With HSE06@PBE, we obtain for the (110) surface of chalcopyrite MgSiN2 [I-42d] (4.9 Å film) an ionization energy of 5.92 eV.
Calculations on the (001) surface of AlCu [C2/m] (4.3 Å film) with DFT (r2SCAN) yield a density of states within about 0.2 eV of the Fermi level of 0.400 states/eV per atom.
Calculations on B2 CoAl with DFT (r2SCAN) yield a density of states within about 0.2 eV of the Fermi level of 0.353 states/eV per atom.
Calculations on a (100)-oriented LaLuO3 surface [P2_1/m, no. 11] (film 11.9 angstroms in thickness) with PBE+D4 yield a calculated band gap of 3.34 eV. When bulk LaLuO3 (perovskite, Pnma) is measured, the optical gap is 5.6 eV.
Calculations on an atomically thin sheet of MoSe2 [P2_1/m, no. 11] (1L) with DFT (LDA) (remark: doubtful: the k-mesh, or the interpolation on it, may be too coarse) yield a work function of 5.33 eV. Experiment gives MoSe2 (phase not stated) a work function of 4.3 eV (n-type, exfoliated monolayer on graphene/SiC, Kelvin probe microscopy).
Calculations on a (010)-oriented Hg2SSe surface [Cm, no. 8] (film 10.6 angstroms in thickness) with DFT-PBE yield an electron affinity of 4.67 eV.
With GFN1-xTB (tight binding), we obtain for Al6As5P [Cm, no. 8] a shear modulus (Hill average) of 29.60 GPa, a Young's modulus (Hill average) of 77.58 GPa, a highest zone-centre vibration of the computed cell of 403.2 cm⁻¹, a Poisson's ratio (Hill average) of 0.310, a Vickers hardness (empirical estimate) of 4.470 GPa and a longitudinal speed of sound in a polycrystal of 5.438 km/s.
Calculations on the (110) surface of TaNbRu2 [P4/mmm] (4.3 Å film) with DFT-PBEsol (remark: doubtful: it includes the strain energy of another functional's geometry) yield a surface energy of 2.66 J/m2.
With DFT-PBEsol, we obtain for a neutral Ti vacancy (site 2 of 2) in HfTi3O8 [C222] (36-atom cell, from the pure elements) (remark: doubtful) a formation energy of 15.75 eV.
With MACE-MPA-0 (machine-learned potential), we obtain for a (110)-oriented KHg2 surface [Imma, no. 74] (film 4.5 angstroms in thickness) a surface energy of 0.22 J/m2.
Calculations on a (100)-oriented alpha-PbO2 surface (film 7.6 angstroms in thickness) with hybrid DFT (HSE06) yield a calculated band gap of 1.28 eV. Experiment gives bulk PbO2 (β, P42/mnm) an optical gap of 1.7 eV.
With PBE+U, we obtain for a (110)-oriented tetragonal zircon BiVO4 surface (film 5.2 angstroms in thickness) an ionization energy of 7.55 eV.
Calculations on a neutral Al vacancy (site 5 of 6) in GaAl6P7 [Cm] (42-atom cell) with DFT (r2SCAN) yield a mean outward shift of the defect site's first shell of neighbours of 0.006 Å and a largest shift of a host atom of 0.032 Å.
Calculations on a (010) surface slab of ZrO2 (around 10 Å in thickness) with DFT-PBE yield a lattice constant a of 5.128 Å, a lattice constant b of 5.324 Å, a mean distance to the nearest neighbour of 2.070 Å and a height between the outermost atoms of 9.404 Å.
With DFT-PBE, we obtain for a neutral selenium vacancy (V_Se) in ZnCr2Se4 [Fd-3m, no. 227] (relative to the pure elements, supercell of 28 atoms) a formation energy of 2.82 eV.
With PBE0@PBE, we obtain for a (11-20)-oriented CdZnTe2 surface [P3m1, no. 156] (film 8.8 angstroms in thickness) a calculated band gap of 3.19 eV.
With MACE-MPA-0 (machine-learned potential), we obtain for the (010) surface of Ru3NiPt2Al6 [Cmmm] (12.8 Å film) a surface energy of 1.64 J/m2.
With LAK, we obtain for substitutional cadmium on the magnesium site (Cd_Mg) in half-Heusler MgCuSn (1-in-8 replacement) (remark: doubtful: it includes the strain energy of another functional's geometry) a substitution energy of 0.57 eV.
Calculations on Hg substituting for Cu in stannite Cu2CdGeSe4 [I-42m] (1 in 8) with DFT-PBEsol yield a lattice constant a of 5.798 Å, a lattice constant c of 11.15 Å, a mean distance from the doped site to its 4 nearest neighbours of 2.643 Å and a change in volume per atom of 3.133 %.
With HSE06@PBE, we obtain for a (001)-oriented diamond cubic Si surface [Fd-3m, no. 227] (16.3 Å thick hydrogen-passivated film) a calculated band gap of 1.52 eV. Experimentally, bulk Si (cubic, Fd-3m) has a band gap of 1.12 eV (298 K).
Calculations on a neutral Mo vacancy in HfMoC [Pnma] (24-atom cell, from the pure elements) with vdW-DF2 (remark: doubtful: it includes the strain energy of another functional's geometry) yield a formation energy of 2.77 eV.
Calculations on the (100) surface of Pb4Se3Te [C2/m] (14.3 Å film) with revPBE (remark: doubtful: the cells may differ in a second way, such as a distortion that only some of them made, so their differences needn't come from the stated change) yield a calculated smallest direct gap of 1.132 eV.
With DFT-PBEsol, we obtain for In2GaAl2As5 [R3m] a formation energy of -0.29 eV/atom.
Calculations on AlTaO4 [C2/m] with MACE-MPA-0 (machine-learned potential) yield a volume of 12.2 Å³/atom. Experimentally, it has a volume of 11.73 Å³/atom (diffraction).